formula; symmetry; case; functional; remark; result; observed
brucite-type H2CoO2; -; (0001) in-plane biaxial strain of -1.5%; LDA+U; doubtful: the average over energy may be far from the value at the Fermi level itself, and can even change the other way; DOS within ~0.2 eV of E_F 0.862 states/eV per atom; -
CuSbTe2; Pnma; -; PET-OMAD-S+D3(BJ) (machine-learned potential); -; "G_Hill 14.56 GPa; modulus of elasticity (Hill average) 39.51 GPa; Poisson's ratio ν_H in the Hill approximation 0.357"; -
LiGaO2 (lithium gallate); P4_12_12, no. 92; in the LiAlO2 lattice; optB88-vdW; -; hole conductivity effective mass (directional harmonic mean) 1.585 mₑ; -
GeSb2S4; -; two-dimensional structure; rev-vdW-DF2; doubtful: the gap is so narrow that the bands may be crossed or inverted; theoretical E_g 0.1 eV; -
ordered Ga0.75Al0.25N; P-43m, no. 215; (001) in-plane biaxial strain of -0.8%; GFN1-xTB (tight binding); -; V/N 13 Å3/atom; -
Ga3Al2InSb6; Cm, no. 8; +1.6% uniaxial deformation along [100]; PET-OMat-S (machine-learned potential); -; V/N 25 Å3/atom; -
Fe2Co3Cu3; P-4m2, no. 115; -; EAM (force field); -; elastic stiffness constant C44 90.00 GPa; -
TaNbV2O10; Pm, no. 6; applied [010]–[100] shear of +2.25%; PW91; -; "hole conductivity effective mass (directional harmonic mean) 2.546 mₑ; strain energy per atom 0.816 meV per atom; shear stress τ 0.881 GPa"; -
Sc2InGaO6; Cm; +0.75% uniaxial strain along [010]; r²SCAN; doubtful; hole conductivity effective mass (directional harmonic mean) 1.637 mₑ; -
double perovskite strontium magnesium tungstate; I4/m, no. 87; +1.6% uniaxial deformation along [001]; HSE06@PBE; -; theoretical E_g 4.9 eV; unstrained Sr2MgWO6 (I4/m): optical gap 3.6 eV (at room temperature, from the onset of optical absorption)
Si2CGe; Cm; +2% biaxial strain in the (001) plane; PBEsol; -; "DOS within ~0.4 eV of E_F 0.111 states/eV per atom; direction-averaged in-plane stress σ_ip (positive for tension) 4.402 GPa"; -
TaSiC2; P63mc; -; r²SCAN; doubtful: it includes the strain energy of another functional's geometry; enthalpy of formation 0.0 eV atom⁻¹; -
MgAl2O4 (magnesium aluminate); R3m, no. 160; (0001) in-plane biaxial strain of -1.5%; PET-MAD-S 1.6 (machine-learned potential); -; V/N 9 Å3/atom; unstrained MgAl2O4 (Fd-3m): volume 9.45 Å³/atom (diffraction)
SrPbNb2O6; P4/mmm, no. 123; (001) in-plane biaxial strain of +2%; PBE; -; V/N 14 Å3/atom; -
SrRuO3 (SRO); Imma, no. 74; -; PBE; -; net magnetic moment μ 0.4 Bohr magnetons per atom; SrRuO3 (orthorhombic perovskite, Pnma): saturation moment per atom 0.28 μB
IrNi3Ge2Si2; Pm, no. 6; -; MACE-MPA-0 (machine-learned potential); -; V/N 14 Å3/atom; -
Bi2SbS3; P3m1, no. 156; -; PBE+D3(BJ); -; enthalpy of formation -0.3 eV atom⁻¹; -
PbZrO3 (lead zirconate); Pm-3m, no. 221; in the PbTiO3 lattice; LDA; -; theoretical E_g 2.3 eV; -
LaYPt4Ga4; P4mm, no. 99; -; PBE; doubtful; DOS at E_F 0.680 states/eV per atom; -
β-lithium sulfate; -; -0.75% uniaxial deformation along [010]; r²SCAN; doubtful; hole conductivity effective mass (directional harmonic mean) 6.328 mₑ; -
LaFeSi; P4/nmm, no. 129; under an applied pressure of 5 GPa; PBEsol; -; volumetric change -6.298 %; -
Li2AuIn; F-43m; at 5 GPa; r2SCAN+SOC; -; "DOS within ~0.2 eV of E_F 0.274 states/eV per atom; avg. Fermi velocity v_F 11.15 10⁵ m/s"; -
MgGd2PtO6; P21/c; -; PBE+U; -; V/N 12 Å3/atom; -
CaPt2P2; I4/mmm; -; PET-OMat-S (machine-learned potential); -; lowest Γ-point phonon frequency excluding acoustic modes (imaginary reported as negative) -61.24 cm^-1; -